Calculated properties

| Crystal | Symmetry | Case | Functional | Remark | Result | experiment |
|---|---|---|---|---|---|---|
| MgBeZn2Se4 | R3m | on the lattice of MgBeZn2S4 | r2SCAN | without LO-TO splitting | highest phonon wavenumber at q = 0 (without LO–TO splitting) 602 1/cm | - |
| Zr2TiHfO8 | C222 | on the lattice of Zr2TiGeO8 | HSE06 | - | computed smallest valence-to-conduction band gap at the same k-point 4.810 eV | - |
| zincblende copper(II) oxide | - | +1.2% uniaxial strain along [110] | MACE-MPA-0 (machine-learned potential) | - | frequency of the lowest Γ-point optical mode (negative values denote imaginary frequencies) 283.2 1/cm | - |
| Ta2NbPt | P4/mmm | - | HSE06 | - | computed band-gap energy 0.0 eV | - |
| AgTlGeF₆ | #149 | - | r2SCAN | - | formation energy -2.2 eV per atom | - |
| L12 Ni₃Co | - | - | WC | - | average DOS within approximately ±0.2 eV of the Fermi level 1.524 states/eV per atom; mean Fermi speed 2.208 10⁵ m/s; electron spin polarization in an energy window around E_F -79.91 %; largest on-site spin moment 1.778 μB | Ni3Co (alloy, Fm-3m): ordered moment 1.9 μB (for Co, neutron diffuse scattering) |
| GdTeSe₂O | #129 | - | r2SCAN | - | net magnetization 1.4 μB per atom | - |
| MgAuZn2 | P4/mmm | - | HISS | without LO-TO splitting | highest phonon wavenumber at q = 0 (without LO–TO splitting) 268 1/cm | - |